Simulation summary

## SrRh4P3 [P4/mmm]
r2SCAN meta-GGA results
length of lattice vector a: 3.921 Å
lattice constant c: 8.674 Å
crystallographic density D_x: 7.375 g/cm3
average nearest-neighbor distance: 2.445 Å

## delafossite YCuO2 [R-3m]
HSE06 hybrid DFT results
length of lattice vector a: 3.522 Å
lattice constant c: 17.12 Å
crystallographic density D_x: 4.997 g/cm3
average nearest-neighbor distance: 1.938 Å
shortest Y nearest-neighbour distance: 2.278 Å
distance from Y to its farthest first-shell neighbor: 2.278 Å
observed: a = 3.53, c = 17.13 Å (3-layer polytype, powder)

## CuO [No. 131]
r2SCAN meta-GGA results
length of lattice vector a: 2.899 Å
lattice constant c: 5.135 Å
crystallographic density D_x: 6.120 g/cm3
average nearest-neighbor distance: 1.936 Å
shortest Cu nearest-neighbour distance: 1.936 Å
distance from Cu to its farthest first-shell neighbor: 1.936 Å
observed: CuO (tenorite, C2/c): density 6450 kg/m³

## Mn2Co4AlGe [No. 123], under uniaxial strain of -1.5% in the [001] direction
r2SCAN meta-GGA results
length of lattice vector a: 4.031 Å
lattice constant c: 5.590 Å
crystallographic density D_x: 8.138 g/cm3
average nearest-neighbor distance: 2.449 Å
shortest Ge nearest-neighbour distance: 2.446 Å
distance from Ge to its farthest first-shell neighbor: 2.446 Å

## Mo2InGaO8 [Imm2], at 7.5 GPa
r2SCAN meta-GGA results
length of lattice vector a: 6.491 Å
cell parameter along the b axis: 6.544 Å
lattice constant c: 6.209 Å
crystallographic density D_x: 6.352 g/cm3
average nearest-neighbor distance: 1.944 Å
shortest Mo nearest-neighbour distance: 1.873 Å

## Ta3Co3Cu4 [No. 156]
r2SCAN meta-GGA results
length of lattice vector a: 2.707 Å
lattice constant c: 21.71 Å
crystallographic density D_x: 11.74 g/cm3
average nearest-neighbor distance: 2.583 Å

## HgN2 [No. 12], at 1 GPa
DFT (PBEsol) results
length of lattice vector a: 3.324 Å
cell parameter along the b axis: 5.424 Å
lattice constant c: 6.982 Å
crystallographic density D_x: 6.053 g/cm3
average nearest-neighbor distance: 1.795 Å
shortest Hg nearest-neighbour distance: 3.181 Å

## TlGaSSe [P3m1]
HSE06+D3 results
length of lattice vector a: 3.833 Å
lattice constant c: 8.236 Å
crystallographic density D_x: 6.103 g/cm3
average nearest-neighbor distance: 2.518 Å
shortest Se nearest-neighbour distance: 2.651 Å
distance from Se to its farthest first-shell neighbor: 2.651 Å

## MgTaRu2 [No. 225]
DFT (PBEsol) results
length of lattice vector a: 6.194 Å
crystallographic density D_x: 11.39 g/cm3
average nearest-neighbor distance: 2.682 Å

## Ta2MoPd9 [No. 123], biaxially strained by +1.2% in the (001) plane
DFT (PBEsol) results
length of lattice vector a: 3.963 Å
lattice constant c: 11.57 Å
crystallographic density D_x: 12.94 g/cm3
average nearest-neighbor distance: 2.726 Å
shortest Pd nearest-neighbour distance: 2.690 Å
distance from Pd to its farthest first-shell neighbor: 2.803 Å

## CrPd3 [No. 139], at 2.5 GPa
r2SCAN meta-GGA results
length of lattice vector a: 3.902 Å
lattice constant c: 15.38 Å
crystallographic density D_x: 10.53 g/cm3
average nearest-neighbor distance: 2.733 Å
shortest Cr nearest-neighbour distance: 2.733 Å
distance from Cr to its farthest first-shell neighbor: 2.759 Å

## Hf9Ta2NbO3 [No. 164], under uniaxial strain of -0.75% in the [0001] direction
r2SCAN meta-GGA results
length of lattice vector a: 6.270 Å
lattice constant c: 7.615 Å
crystallographic density D_x: 13.51 g/cm3
average nearest-neighbor distance: 2.391 Å
shortest O nearest-neighbour distance: 2.209 Å
distance from O to its farthest first-shell neighbor: 2.212 Å

## AlB2N3 [C2/m], at 0.5 GPa
r2SCAN+rVV10 results
length of lattice vector a: 13.57 Å
cell parameter along the b axis: 2.659 Å
lattice constant c: 8.059 Å
crystallographic density D_x: 2.472 g/cm3
average nearest-neighbor distance: 1.486 Å
shortest N nearest-neighbour distance: 1.409 Å

## BiNiO3 [No. 161], under uniaxial strain of +2% in the [0001] direction
r2SCAN meta-GGA results
length of lattice vector a: 5.408 Å
lattice constant c: 13.49 Å
crystallographic density D_x: 9.203 g/cm3
average nearest-neighbor distance: 2.016 Å
shortest Ni nearest-neighbour distance: 1.936 Å
distance from Ni to its farthest first-shell neighbor: 1.968 Å

## CrTi2NbN4 [No. 119]
r2SCAN meta-GGA results
length of lattice vector a: 4.280 Å
lattice constant c: 8.545 Å
crystallographic density D_x: 6.295 g/cm3
average nearest-neighbor distance: 2.102 Å

## Hf2SnS4Se2 [P3m1], +1.5% biaxial strain in the (0001) plane
r2SCAN+D3(BJ) results
length of lattice vector a: 3.735 Å
lattice constant c: 17.88 Å
crystallographic density D_x: 5.855 g/cm3
average nearest-neighbor distance: 2.591 Å
shortest Se nearest-neighbour distance: 2.674 Å
distance from Se to its farthest first-shell neighbor: 2.682 Å

## Sr2AuAsO6 [C2/m], -1.5% biaxial strain in the (010) plane
HSE06 hybrid DFT results
length of lattice vector a: 10.49 Å
cell parameter along the b axis: 5.336 Å
lattice constant c: 4.977 Å
crystallographic density D_x: 6.976 g/cm3
average nearest-neighbor distance: 1.971 Å
shortest As nearest-neighbour distance: 1.764 Å

## B6PBi3Sb2 [No. 156], under uniaxial strain of +1.6% in the [1-100] direction
r2SCAN meta-GGA results
length of lattice vector a: 3.766 Å
lattice constant c: 18.21 Å
crystallographic density D_x: 7.242 g/cm3
average nearest-neighbor distance: 2.233 Å
shortest Sb nearest-neighbour distance: 2.281 Å
distance from Sb to its farthest first-shell neighbor: 2.300 Å

## Ba2MgSeO6 [No. 225]
r2SCAN meta-GGA results
length of lattice vector a: 7.963 Å
crystallographic density D_x: 6.234 g/cm3
average nearest-neighbor distance: 2.062 Å
shortest Mg nearest-neighbour distance: 2.148 Å
distance from Mg to its farthest first-shell neighbor: 2.148 Å

## AlB4Sb3As2 [No. 160]
DFT (PBEsol) results
length of lattice vector a: 3.591 Å
lattice constant c: 47.60 Å
crystallographic density D_x: 5.486 g/cm3
average nearest-neighbor distance: 2.205 Å
shortest As nearest-neighbour distance: 2.061 Å
distance from As to its farthest first-shell neighbor: 2.171 Å

## Cs2TeO2F4 [No. 139], at 2 GPa
HSE06 hybrid DFT results
remark: doubtful: two programs disagree under PBEsol
length of lattice vector a: 6.100 Å
average nearest-neighbor distance: 2.152 Å
shortest F nearest-neighbour distance: 1.936 Å
distance from F to its farthest first-shell neighbor: 1.936 Å
dilatation ΔV/V: -9.791 %

## Sc2S3 [Fddd]
HSE06 hybrid DFT results
length of lattice vector a: 7.417 Å
cell parameter along the b axis: 10.41 Å
lattice constant c: 22.09 Å
crystallographic density D_x: 2.898 g/cm3
average nearest-neighbor distance: 2.554 Å
shortest Sc nearest-neighbour distance: 2.551 Å
observed: density 2.897 g/cm³ (pycnometry)

## Zr3TaNb8 [R3m], -0.5% biaxial strain in the (10-10) plane
r2SCAN meta-GGA results
length of lattice vector a: 5.526 Å
lattice constant c: 26.91 Å
crystallographic density D_x: 8.436 g/cm3
average nearest-neighbor distance: 2.878 Å
shortest Zr nearest-neighbour distance: 3.152 Å
distance from Zr to its farthest first-shell neighbor: 3.403 Å

## Sr2Ca2SiGe [Imma], +3% biaxial strain in the (001) plane
HSE06 hybrid DFT results
length of lattice vector a: 7.207 Å
cell parameter along the b axis: 7.207 Å
lattice constant c: 15.14 Å
crystallographic density D_x: 3.007 g/cm3
average nearest-neighbor distance: 3.069 Å
shortest Ge nearest-neighbour distance: 3.058 Å

## Hf2PdN [No. 63]
r2SCAN meta-GGA results
length of lattice vector a: 3.177 Å
cell parameter along the b axis: 16.70 Å
lattice constant c: 4.503 Å
crystallographic density D_x: 13.27 g/cm3
average nearest-neighbor distance: 2.356 Å

## Zr6PdSe2 [P-62m], at 5 GPa
r2SCAN meta-GGA results
length of lattice vector a: 7.435 Å
lattice constant c: 3.649 Å
crystallographic density D_x: 7.716 g/cm3
average nearest-neighbor distance: 2.759 Å
shortest Pd nearest-neighbour distance: 2.642 Å
distance from Pd to its farthest first-shell neighbor: 2.642 Å

## C5H8N4O4 [No. 9], at 2 GPa
r2SCAN+D3(BJ) results
remark: doubtful: two programs disagree under rVV10
length of lattice vector a: 15.75 Å
observed: C5H8N4O4 (Cc): a = 16.047, b = 5.028, c = 10.388 Å (single crystal, 100 K, single-crystal X-ray diffraction, on the paper's own axes)

## PtHgF6 [No. 148], under uniaxial strain of -0.8% in the [0001] direction
HSE06 hybrid DFT results
length of lattice vector a: 5.322 Å
lattice constant c: 14.73 Å
crystallographic density D_x: 7.026 g/cm3
average nearest-neighbor distance: 1.986 Å
shortest F nearest-neighbour distance: 1.939 Å
distance from F to its farthest first-shell neighbor: 1.939 Å
observed: unstrained PtHgF6 (LiSbF6 type, R-3): a = 5.132 Å, density 7.55 g/cm³ (powder)

## C20H16Br4InS8Se8 [No. 2]
r2SCAN+D3(BJ) results
length of lattice vector a: 6.672 Å
cell parameter along the b axis: 8.184 Å
lattice constant c: 33.60 Å
crystallographic density D_x: 2.867 g/cm3
average nearest-neighbor distance: 1.474 Å
shortest In nearest-neighbour distance: 2.505 Å
observed: a = 6.726, b = 8.362, c = 33.554 Å (293.1 K, X-ray diffraction, on the paper's own axes)

## ordered Cd0.25Hg0.75Te [No. 121]
r2SCAN meta-GGA results
length of lattice vector a: 6.569 Å
lattice constant c: 13.14 Å
crystallographic density D_x: 7.171 g/cm3
average nearest-neighbor distance: 2.842 Å
shortest Hg nearest-neighbour distance: 2.846 Å
distance from Hg to its farthest first-shell neighbor: 2.847 Å

## PdPt3Si4 [No. 2], under uniaxial strain of -4.5% in the [100] direction
r2SCAN meta-GGA results
length of lattice vector a: 6.345 Å
cell parameter along the b axis: 6.715 Å
lattice constant c: 7.032 Å
crystallographic density D_x: 11.30 g/cm3
average nearest-neighbor distance: 2.406 Å
shortest Pt nearest-neighbour distance: 2.394 Å

## kagome FeGe, under uniaxial strain of +0.8% in the [11-20] direction
DFT (PBEsol) results
length of lattice vector a: 4.910 Å
lattice constant c: 3.984 Å
crystallographic density D_x: 7.650 g/cm3
average nearest-neighbor distance: 2.448 Å
shortest Ge nearest-neighbour distance: 2.446 Å
distance from Ge to its farthest first-shell neighbor: 2.476 Å
observed: unstrained FeGe (hexagonal, P6/mmm): a = 5.003 Å (X-ray diffraction)